Calculated properties

α-gallia (0001) (9.0 Å film) was studied in WC (remark: doubtful: it includes the strain energy of another functional's geometry), where its specific surface energy equals 1.1 J/m2. A 2D slab of HfVTe4 (space group P2/m) (1 layer) was studied in vdW-DF-cx, where its density of states within about 0.2 eV of the Fermi energy equals 0.541 states/eV per atom, its near-E_F spin polarization equals 61.48 % and its highest spin magnetic moment among all atomic sites equals 1.665 μB. Within LDA, ZrCl4 (space group P2/c) is found to have an atomic volume of 24 Å^3/atom. In experiments on it, the volume is 27.82 Å³/atom (diffraction). Ga4PAs3 (11-20) (space group R3m) (6.0 Å film) was studied in PBE, where its electron affinity χ equals 4.7 eV. Neutral As_Sn (next to 6 As) in Sn4As3P (space group Pm-3m) (32-atom cell, from the pure elements) was studied in PBE (remark: doubtful), where its energy of formation equals 0.4 eV. ZnIn3Al6 (space group P1) was studied in LDA (remark: doubtful: it includes the strain energy of another functional's geometry), where its mixing enthalpy with respect to C2/m Zn2Al3 and C2/m In2Al3 equals 8.255 meV/atom. InAlS3 (space group R3c) was studied in PBEsol, where its calculated min. direct gap equals 1.724 eV. A 2D slab of Sn3S2Te3Se was studied in PBEsol (remark: doubtful), where its electron affinity χ equals 5.4 eV. A 2D slab of CuGaI4 (space group C2/m) (3 layers) was studied in PBE+D3(BJ), where its mean NN distance equals 2.772 Å, its distance between the outermost atomic planes equals 16.82 Å and its average interlayer spacing equals 6.657 Å. Within PBE, In2Al3P2As3 (space group Cm) is found to have a calculated band-gap energy of 1.1 eV. Sc5InN6 (1 0 0) (space group C2/m) (4.8 Å film) was studied in optB88-vdW (remark: doubtful: it includes the strain energy of another functional's geometry), where its specific surface energy equals 3.3 J/m2. A 2D slab of Cr2ICl2Br3 was studied in MS2, where its IP equals 6.8 eV.